First-principles data

Within r2SCAN+rVV10, Bi₃₂Ca₁₅GeO₆₄ in C2/m, #12 is found to have an atomic volume of 16.9 Å³/atom.
AlCu₂La₂ in Immm, #71 was studied in r2SCAN+rVV10, where its bulk modulus K equals 62 GPa.
Within r2SCAN+rVV10, MgZr(PO4)2·4H2O in P-1 is found to have a mass per unit volume of 2.73 g/cc, a decomposition energy (negative if stable) of -10 meV/atom and an E_coh of 4.87 eV atom⁻¹.
Within r2SCAN, the (110) face of Cu₃LaO₄ in Pm3̄n, #223 is found to have an E_ads(H) from r2SCAN of -1.107 eV.
Interstitial copper (Cuᵢ) in Ni3P-type Ta₃Ge was studied in r2SCAN, where its interstitial copper binding energy equals -2.88 eV, its relaxation volume Ω_rel of an interstitial copper atom equals 14.2 Å3 and its M_tot(host cell + one Cu atom) − M_tot(host cell) equals 0.00 Bohr magnetons.
The (510) surface of Zr5N2 in C2/c was studied in PBEsol, where its specific surface energy equals 1.95 J/m².
Within r2SCAN, V₃GeC in Cmcm, #63 is found to have an atomic volume of 11.9 Å³/atom.
Within r2SCAN, the (001) face of MnSeO₃ (manganese(II) selenite) in Pnma, #62 is found to have an ionisation energy of 5.45 eV.
RbBC₄N₄ (rubidium tetracyanoborate) in I4₁/a, #88 was studied in r2SCAN+rVV10, where its calculated E_g equals 5.96 eV.
ordered Zr₀.₀₆₂₅Ti₀.₉₃₇₅S₂ in R3̄m, #166 was studied in r2SCANh, where its mass per unit volume equals 3.18 g/cc and its decomposition energy (negative if stable) equals 23 meV/atom.
CaH (calcium monohydride) in P4/nmm, #129 was studied in r2SCAN+rVV10, where its bulk modulus K equals 29 GPa.
HfSiO4 in I41/amd (gap: HSE06, wavelength: 193, thickness: 500) was studied in r2SCAN with independent particles and HSE06's gap, where absorption reaches 1 per μm (remark: by direct transitions alone, 0.39 eV above the indirect gap), where its photon energy at α = 1 × 10⁴ cm⁻¹ equals 7.63 eV.
Within revTPSS, interstitial fluorine (Fᵢ) in antiperovskite InSc₃N is found to have an interstitial fluorine binding energy of 3.04 eV, a relaxation volume Ω_rel of an interstitial fluorine atom of 7.3 Å3 and a M_tot(host cell + one F atom) − M_tot(host cell) of 0.00 Bohr magnetons.
ordered Al₂SiTe₀.₁₂₅Se₀.₈₇₅ in I4̄, #82 was studied in r2SCANh, where its total magnetic moment per atom equals 0.00 μB/atom.
Within r2SCAN+rVV10, averaged at 300 K, α-Ga4GeO8 in C2/m is found to have a direction-averaged hole mass of 5.30 m_0.
Within r2SCAN, Au₆Cu₇ in R3̄m, #166 is found to have a calculated E_g of 0.00 eV.
Within r2SCAN+rVV10, BiTiNbO6 in Pna21 is found to have a bulk modulus K of 156 GPa.
ordered CdSe₀.₅S₀.₅ in P4̄m2, #115 was studied in r2SCAN, where its formation energy from the elements equals -0.78 eV atom⁻¹.
Ag₆SiO₈S in I4₁/amd, #141 was studied in HSE06, where its calculated E_g equals 0.91 eV.
Within r2SCAN+rVV10, the (101̄2) face of Ti₄SiN₃ in P6₃/mmc, #194 is found to have a WF of 3.44 eV.
Within DD-r2SCANH with spin-orbit coupling, ZnLa₂O₄ in P4₂/ncm, #138 is found to have a DD-r2SCANH minimum direct gap minus fundamental gap of 0.00 eV.
Ca5MgO6 in C2/m was studied in r2SCAN+rVV10, where its shear modulus equals 86 GPa and its elastic modulus equals 209 GPa.
The (100) face of La₂CaSb₂ in P4/mbm, #127 was studied in r2SCAN, where its non-dissociative H₂O adsorption energy with the r2SCAN functional equals -0.87 eV.
Ga₂Mn₃O₈ in C2/m, #12 was studied in a learned potential, on slabs that it relaxed and DFT didn't, where its weighted surface energy ⟨γ⟩ from the Wulff construction (slabs optimised with an ML potential, not with DFT) equals 1.23 J/m², its surface area share of the dominant form in the equilibrium morphology (slabs relaxed by ML potential, not DFT) equals 24 %, its Wulff shape flatness (MLIP-relaxed slabs, no DFT relaxation) equals 1.34, its equilibrium crystal shape (ECS) elongation from MLFF-relaxed slabs without DFT relaxation equals 1.03 and its sphericity of the equilibrium crystal shape from slabs relaxed with a machine-learning potential rather than DFT equals 0.93.
NiSnO₃ (nickel(II) stannate) in R3c, #161 was studied in r2SCAN+U, where its total magnetic moment per atom equals 0.00 μB/atom.
Within r2SCAN+rVV10, ZnCa₃Ge₂ in Pnma, #62 is found to have a total magnetic moment per atom of 0.00 μB/atom.
InBiSe₃ in R3m, #160 was studied in r2SCAN, where its calculated direct band gap equals 1.24 eV and its calculated band gap in the presence of spin-orbit coupling equals 0.66 eV. Measurements on InBiSe3 (alloy, R-3m) find a band gap of 0.85 eV (film, optical).
Within r2SCAN, the (221) face of Al₃SmSrO₇ in Cmm2, #35 is found to have a specific surface energy of 1.41 J/m².
The (31-1) surface of Sr2MgWO6 in C2/m was studied in r2SCAN, where its specific surface energy equals 1.22 J/m².
Ga₂Co₅Fe in I4/mmm, #139 was studied in r2SCAN, where its total magnetic moment per atom equals 1.36 μB/atom.
AlPtMn in P6₃/mmc, #194 was studied in r2SCAN, where its bulk modulus K equals 154 GPa.
The (111) surface of Cs2RbYF6 in Fm-3m (another cut) was studied in r2SCAN (remark: perhaps lowered by a distortion), where its specific surface energy equals 0.59 J/m².